Calculated properties

When AgSbS16F6 [#15] is calculated with r2SCAN+D3(BJ) (remark: doubtful), the hole mass (harmonic mean over directions) is 3.615 m_e.
When Hf4TiV [#38] is calculated with N12, the volume is 19.4 Å³/atom.
When C20H8S2 [#14] (under 4.5 GPa pressure) is calculated with r2SCAN+D3(BJ), the lowest optical phonon at the zone centre (negative if imaginary) is 27.83 cm⁻¹.
We ran r2SCAN on MoN [P63/mmc] (-1.5% biaxial strain in the (11-20) plane, other dimensions held) and found that its density of states within about 0.2 eV of the Fermi level is 0.344 states/eV per atom and its mean in-plane stress, positive in tension is -14.96 GPa.
We ran mTASK on CsKTeSe [P3m1] (remark: doubtful) and found that its hole mass (harmonic mean over directions) is 2.960 m_e.
We ran mBJ on magnesium boron nitride [#123] and found that its onset of strong absorption (10 per μm) is 4.410 eV, its reflectance at 589 nm is 11.96 %, its refractive index at 589 nm is 2.057, its extinction coefficient at 589 nm is 0.038, its refractive index at 193 nm is 2.305 and its extinction coefficient at 193 nm is 0.481.
When Y4SiPTe2 [#74] is calculated with HSE06, the formation energy is -1.50 eV/atom.
When orthorhombic tridymite (SiO2) [C2221] is calculated with TPSS, the volume is 16.1 Å³/atom. When it is measured, the volume is 15.08 Å³/atom (diffraction).